{"formula": "2H delafossite GaCuO2", "case": "-0.5% biaxial strain in the (0001) plane", "xc": "HSE06+D3(BJ)", "calculated energy band gap [eV]": 2.25, "experimental value": "unstrained GaCuO2 (phase not stated): optical gap 3.6 eV (direct absorption edge, at F and L points)"}
{"formula": "In2Hf3Sr3C2", "sg": "P-4m2", "xc": "r²SCAN", "calculated energy band gap [eV]": 0.00}
{"formula": "TlSbTe2", "sg": "R-3m", "xc": "PBE", "calculated energy band gap [eV]": 0.17}
{"formula": "K3P", "sg": "P63/mmc", "xc": "PBEsol", "calculated energy band gap [eV]": 0.24}
{"formula": "Nb2SrPb3O9", "sg": "P-3m1", "case": "on the lattice of Ba3SrNb2O9", "xc": "PBEsol", "calculated energy band gap [eV]": 2.39}
{"formula": "HfSi", "sg": "Pm-3m", "xc": "r²SCAN", "calculated energy band gap [eV]": 0.00}
{"formula": "TaScBa2O6", "sg": "Pmm2", "xc": "GW (G₀W₀@PBE)", "calculated energy band gap [eV]": 2.85, "experimental value": "TaScBa2O6 (Fm-3m): band gap 4.66 eV (powder, diffuse reflectance)"}
{"formula": "Ge3SiO8", "sg": "P2/m", "case": "+1.6% biaxial strain in the (010) plane", "xc": "GW (G₀W₀@PBE)", "calculated energy band gap [eV]": 4.09}
{"formula": "Zn3Ni10Si3", "sg": "Amm2", "case": "+1.5% biaxial strain in the (010) plane, other dimensions held", "xc": "LDA", "calculated energy band gap [eV]": 0.00}
{"formula": "Zn2GaAl3O8", "sg": "R-3m", "xc": "HSEsol", "calculated energy band gap [eV]": 5.38}
{"formula": "SnHf2GeO8", "sg": "Cmmm", "case": "+1% biaxial strain in the (001) plane", "xc": "SCAN", "calculated energy band gap [eV]": 2.48}
{"formula": "Cs2N2O3S3", "sg": "Pm", "xc": "HSE06@PBE", "calculated energy band gap [eV]": 2.18}
{"formula": "Ge4SSe3", "sg": "Pm", "case": "-2.25% uniaxial strain along [010], other dimensions held", "xc": "LDA", "calculated energy band gap [eV]": 0.49, "experimental value": "GeS0.25Se0.75 (alloy, Pnma): band gap 1.27 eV (nanostructure, diffuse reflectance)"}
{"formula": "ZnCdMgO3", "sg": "P3m1", "xc": "GW (G₀W₀@PBE)", "calculated energy band gap [eV]": 2.14}
{"formula": "SnAg2BaSe4", "sg": "I222", "xc": "r²SCAN", "calculated energy band gap [eV]": 0.49, "experimental value": "band gap 1.42 eV (orthorhombic)"}
{"formula": "ScB3N4", "sg": "Imm2", "case": "at 3 GPa", "xc": "GFN1-xTB (tight binding)", "remark": "doubtful: it relaxed to a cell whose proportions differ from the given one's by over 8%", "calculated energy band gap [eV]": 0.55}